Calculated properties

Within revPBE+D3, hexagonal TbInO3 (P63cm) is found to have an atomic volume of 14.3 Å3/atom. In the lab, TbInO3 (P63cm) shows a volume of 14.14 Å³/atom (273 K, diffraction).
YFe3 (R-3m) was studied in revPBE, where its atomic volume equals 15.7 Å3/atom.